Computed values

orthorhombic AsB4P2Sb (space group Pmm2) by GFN1-xTB (tight binding) -> B_0 147 GPa
L10 CuNi (space group P4/mmm), -0.8% (001) biaxial strain by PET-OMat-S (machine-learned potential) -> E_strain 0.746 meV/atom, average in-plane stress (σ_xx + σ_yy)/2 (tensile > 0) -1.379 GPa
CdSnH3F3 (space group Pmmm) by PBE -> volume 17.7 A^3/atom
Ta2VC3 (space group Immm), -0.75% biaxial strain in the (100) plane by PET-OMat-S (machine-learned potential) -> E_strain 2.211 meV/atom, average in-plane stress (σ_xx + σ_yy)/2 (tensile > 0) -4.540 GPa
tetragonal CoMn3NiPd (space group P4mm) by PET-OMat-S (machine-learned potential) -> single-crystal elastic constant C44 94.80 GPa
monoclinic ordered GeS0.25Se0.75 (space group P21) by HSE06@PBE -> computed E_g (direct) 1.499 eV
wurtzite Si0.5Ge0.5 (space group P63mc), uniaxial strain ∥ [1-100]: +1% by PET-MAD-S 1.6 (machine-learned potential) -> lowest ω_opt(Γ) (< 0 if imaginary) 80.67 cm⁻¹
tetragonal ordered Ba0.5Ca0.5ZrO3 (space group I-42m) by PBEsol -> electron band mass 1.04 m_e
K3YMn2O6 (space group Pnnm) by PBE+U -> unit-cell edge length a 7.145 Å, b 10.91 Å, c lattice constant 6.006 Å
InGaAlSb3 (space group Cm) by PBEsol (remark: doubtful: the gap is so narrow that the bands may be inverted) -> directional harmonic mean hole mass ⟨1/m_h*⟩⁻¹ 0.051 m_e
rock-salt chromium nitride by PBEsol (remark: not the ground state) -> ⟨v_F⟩ 2.606 10⁵ m/s, highest spin moment of any atom 1.737 μB [expt.: ordered moment 2.4 μB (for Cr, in the orthorhombic phase below the Néel point, by neutron diffraction)]
tetragonal ordered Ge0.25Si0.75 (space group P-4m2) by LDA -> unit-cell edge length a 3.860 Å, c lattice constant 5.455 Å, density ρ 3.205 g cm⁻³, mean nearest-neighbor separation 2.356 Å
trigonal lithium hexafluorohafnate (space group P-31m) by PBE (remark: doubtful) -> directional harmonic mean hole mass ⟨1/m_h*⟩⁻¹ 2.215 m_e
rutile GeO2 (space group P42/mnm), -0.8% uniaxial strain along [100] by rigid-ion Morse (force field) (remark: without LO-TO splitting) -> highest phonon wavenumber at q = 0 (without LO–TO splitting) 980 cm⁻¹ [expt.: unstrained GeO2 (rutile, P42/mnm): highest zone-centre phonon 870 cm⁻¹ (B2g Raman)]
hexagonal ordered In0.5Al0.5As (space group P-6m2) by PW91 (remark: doubtful) -> N(E) within ~0.2 eV of E_F 0.440 states/eV per atom
trigonal MoO9W2 (space group P-3m1), +2.4% (0001) biaxial strain by PBE -> computed band gap 0.30 eV